Simulation summary

- (213) SrNi2B2C surface [#139], spin polarisation off: r²SCAN work function 3.2 eV
- Cu7Se4 [#12]: r²SCAN volume 18 Å³/atom
- WMoGa2B2 [Pmmn], (001) surface: r²SCAN surface energy σ 1.6 J/m2
- (112) Rh2ZnTe surface [#139]: r²SCAN work function 4.5 eV
- sodium hydroxide [#14]: HSE computed E_gap 5.7 eV
- Li4Be3V3O12Cl [#218]: r2SCANh net spin moment 0.0 μB/atom
- BiNi2O6 [P-31m]: r2SCANh volume 10 Å³/atom
- Hf3ZnO [#63]: r²SCAN volume 16 Å³/atom
- (10-10) Sc2SnO surface [#152]: r²SCAN surface energy σ 1.1 J/m2
- BaY2Hf4Se12 [P-31m]: r2SCAN+rVV10 density ρ 6.00 g cm⁻³, E_hull (compound itself excluded from the hull) 47 meV/atom, atomisation energy per atom 5.47 eV per atom
- CsYScThTe2 [P4mm]: r²SCAN bulk modulus B 39 GPa
- ScIrTe [F-43m], (331) surface: r²SCAN surface energy σ 1.2 J/m2
- (0001) Hg5Ta2Te2S2 surface [#164]: r²SCAN work function 5.5 eV
- B4 zinc oxide: r²SCAN density ρ 5.70 g cm⁻³, E_hull (compound itself excluded from the hull) -968 meV/atom, atomisation energy per atom 3.77 eV per atom; vs experiment: density = 5.67 g/cm³ (298 K), cohesive energy = 174 kcal/mol, or 3.773 eV per atom
- (1-11) CoNi7Si8 surface [#2], spin polarisation off: r²SCAN work function 4.7 eV
- (211) ScMgCu4 surface [#216]: r²SCAN surface energy σ 1.6 J/m2
- beta′-MoO3 [P21/c]: r2SCAN+U bulk modulus B 35 GPa
- WAlCN [#186]: a fit to the RPA's screening (on r2SCAN's bands) inverse screening length 1.52 Å⁻¹
- monoclinic Y2MoO6: r2SCAN+U volume 13 Å³/atom; vs experiment: volume = 12.70 Å³/atom (diffraction)
- Pt2PbTe [#160]: r²SCAN density ρ 12.62 g cm⁻³, atomisation energy per atom 4.35 eV per atom, Fermi-level density of states 0.526 per eV per atom
- PbI2 [Pnnm]: r2SCAN+rVV10 net spin moment 0.0 μB/atom
- FeW7Se16 [#187]: r²SCAN formation enthalpy -0.5 eV per atom
- BaPdPtGe2 [#119]: revTPSS volume 21 Å³/atom
- KSbP2S6 [P21]: HSE computed direct band gap 3.17 eV, computed E_gap with SO coupling 3.09 eV; vs experiment: band gap = 2.9 eV (powder, 295 K, UV-vis diffuse reflectance)
- (0001) NiPt2 surface [#166], slab: large: r²SCAN E_ads(F) from r2SCAN 0.81 eV
- Na7TlCl8 [#123]: the study of doping limits (r2SCAN+rVV10, against HSE06's band edges) p-type pinning energy relative to the VBM -0.62 eV, n-type doping limit below the CBM 2.57 eV
- Fe5GaB2 [#140]: r²SCAN modulus of elasticity in shear 109 GPa, Young's modulus E 273 GPa
- TlLaSe2 [#166]: r²SCAN volume 32 Å³/atom
- hcp xenon: HSE computed E_gap 7.4 eV; vs experiment: Xe (Fm-3m): band gap = 9.33 eV (limit of the j=3/2 exciton series)
- TlIn3P4 [#121]: r2SCAN+rVV10 net spin moment 0.0 μB/atom
- Mg24CrV5O30 [P1]: r2SCAN+U bulk modulus B 169 GPa
- LaMg2TaO6 [#86]: HSE computed E_gap 5.6 eV